Task: estimate the PET-MAD-S 1.6 (machine-learned potential) result for Zn4Se3Te (Cm).
Answer: atomic volume 24.2 Å³ per atom

Q: What does GGA-PBEsol give for CsNO3 (cesium nitrate) (Pmmn, orthorhombic)?
A: The atomic volume is 17.2 Å³ per atom.
Measurements on CsNO3 (P31) find a volume of 17.70 Å³/atom (diffraction).